Calculated properties

## rhombohedral KCrTe₂ (R-3m, rhombohedral)
r2SCAN meta-GGA results
E_f: -0.8 eV per atom

## monoclinic Ga₃AsO₆ (Pm, monoclinic)
r²SCAN+D4 results
volume: 12 A^3/atom

## cubic Na₃BiTe₄ (I-43m, cubic)
r²SCAN+rVV10 results
volume: 32 A^3/atom

## CsClF2 (P4/mmm)
r²SCAN+rVV10 results
E_f: -1.9 eV per atom

## monoclinic TaNbO₄Cl₂ (Pm, monoclinic)
HSE06+D3 results
net magnetization: 0.0 Bohr magnetons per atom

## hexagonal lanthanum dihydride (P-62m, hexagonal)
r2SCAN meta-GGA results
density ρ: 5.56 g/cc
E_compound − E_competing phases: 170 meV per atom
cohesive energy of the solid: 3.43 eV per atom
DOS(EF): 0.48 per eV per atom
experiment: LaH2 (fcc, Fm-3m): density 5.14 g/cm³

## cubic Au₂MnAl (Fm-3m, cubic)
r2SCAN meta-GGA results
E_f: -0.4 eV per atom

## rhombohedral Ba₂TiPoO₆ (R-3, rhombohedral)
r2SCAN meta-GGA results
calculated band-gap energy: 2.5 eV

## TeO2 (Pmc21)
r²SCAN+rVV10 results
net magnetization: 0.0 Bohr magnetons per atom

## BaInPF (R-3m)
r2SCAN meta-GGA results
average sound velocity vm: 2.74 km s⁻¹
maximum speed of sound in any direction: 4.66 km s⁻¹
min. single-crystal sound speed (all directions): 2.10 km s⁻¹
polycrystalline acoustic impedance: 21.9 MRayl
minimum lattice thermal conductivity at 300 K (Cahill model): 0.57 W/mK

## orthorhombic BaBiO₂Cl (Cmcm, orthorhombic)
DD-r²SCANH with spin-orbit coupling results
smallest vertical gap relative to the band gap Eg, both from DD-r2SCANH: 0.03 eV

## BaYbIn2Sn2 (P-6m2)
r2SCAN meta-GGA results
net magnetization: 0.0 Bohr magnetons per atom

## orthorhombic Ba₃SnO (Imma, orthorhombic)
HSE06 hybrid DFT results
volume: 33 A^3/atom
experiment: Ba3SnO (Pm-3m): volume 32.34 Å³/atom (diffraction)

## BaMn2Bi2 (P-3m1)
r2SCAN meta-GGA results
E_f: -0.5 eV per atom

## NaTl2ScBr6 (Fm-3m)
r2SCAN meta-GGA results
density ρ: 4.94 g/cc
cohesive energy of the solid: 3.25 eV per atom

## tetragonal LaNi₂ (I4₁/amd, tetragonal), element: Ni
r2SCAN meta-GGA results
mean Ni 2p3/2 core-level shift due to screening: -0.25 eV